First-principles data

HSE12 predicts that AuAlS2 (P3m1) has a calculated E_g of 2.5 eV.
r²SCAN-L gives AgAlSO5 (C2/c, #15) a calculated E_g of 2.8 eV.
HSE06 gives wurtzite ZnTe (P63mc) (+1.5% uniaxial strain along [11-20], other dimensions held) a calculated E_g of 2.2 eV. As measured, ZnTe (P63mc) has a band gap of 2.3 eV (nanostructure, micro-photoluminescence of single nanowires at room temperature).
HSE03 gives Al5InAs6 (P-31m, #162) (uniaxial [1-100] strain of -1%) a calculated E_g of 0.0 eV.
WC predicts that MgRh2In (R-3m, #166) has a calculated E_g of 0.0 eV.
HSE06 predicts that Mg2Sc2MoWO8 (C2/m, #12) (remark: not the ground state; doubtful: the cells may be in different spin or electronic states, so their differences needn't come from the stated change) has a calculated E_g of 1.9 eV.
r²SCAN+SOC predicts that NiAl (P213) has a calculated E_g of 0.0 eV. Experiment gives NiAl (CsCl structure, Pm-3m) a band gap of 0 eV (metallic, no gap).
HSE06 gives Li2NaInCl6 (R3) (-1.6% biaxial strain in the (10-10) plane) a calculated E_g of 5.2 eV.
LDA predicts that beta-lead(IV) oxide (uniaxial [100] strain of -0.75%) has a calculated E_g of 0.0 eV. Experimentally, unstrained PbO2 (β, P42/mnm) has an optical gap of 1.7 eV.
PBEsol gives Sc4In2N (I4/mmm, #139) a calculated E_g of 0.0 eV.
DD-r²SCANH+SOC gives HgZn3SeTe3 (Amm2, #38) a calculated E_g of 0.9 eV.
HSE06 predicts that 2H-tungsten telluride has a calculated E_g of 1.2 eV. Measurements on WTe2 (1T' monolayer, Pmn21) find a band gap of 0.06 eV (monolayer, film, doped, ARPES).
r2SCAN predicts that Zr3Au (Pm-3n) (on the lattice of Ti3Au) has a calculated E_g of 0.0 eV.
r2SCAN predicts that GaSc2In3N6 (P3m1, #156) has a calculated E_g of 1.9 eV.
LDA gives Na3N (Pm-3m) a calculated E_g of 0.0 eV.
PBEsol predicts that HfV2C2 (Immm, #71) has a calculated E_g of 0.0 eV.
SOGGA gives SrCaGe2 (Amm2, #38) a calculated E_g of 0.0 eV.
PBEsol predicts that HfTaIn4 (P4/mmm, #123) ((001)-plane biaxial strain: +2%) has a calculated E_g of 0.0 eV.
mTASK predicts that BaAs2B2O7 (R32, #155) has a calculated E_g of 5.3 eV.
r2SCAN gives Tl2H2I3Br (Fmm2, #42) a calculated E_g of 2.3 eV.
HSE06 gives Zr2W3Al (R-3m, #166) a calculated E_g of 0.0 eV.
PBEsol predicts that MgZnSeTe (Cc) has a calculated E_g of 1.7 eV.
PBEsol predicts that NbV3Pt6Zn2 (I4mm) has a calculated E_g of 0.0 eV.
r2SCAN gives LiTa2NbO8 (Cm) a calculated E_g of 2.8 eV.
HSE06+D3 gives PS (C2/c, #15) (at 2 GPa) a calculated E_g of 2.7 eV.
r2SCAN predicts that MgCdZnS3 (R3m, #160) (uniaxial [11-20] strain of -1%) has a calculated E_g of 2.3 eV.
LDA (VWN) predicts that LiVF6 (C2/m, #12) has a calculated E_g of 3.1 eV.
M06-SX predicts that Mg2Hg2SeS3 (Pm, #6) has a calculated E_g of 2.0 eV.
DD-r²SCANH gives GaAlB2N4 (R3m, #160) (at 5 GPa) a calculated E_g of 4.7 eV.
PBEsol predicts that B8 aluminium arsenide (+2.4% (0001) biaxial strain, out-of-plane dimension fixed) has a calculated E_g of 0.0 eV. Experiment gives unstrained AlAs (zinc blende, F-43m) a band gap of 2.2 eV (300 K).
HSE06+D3 gives ZrTiF4 (Pm) a calculated E_g of 2.1 eV.
DD-PBE0 gives LiZrIrPb (F-43m, #216) a calculated E_g of 1.6 eV.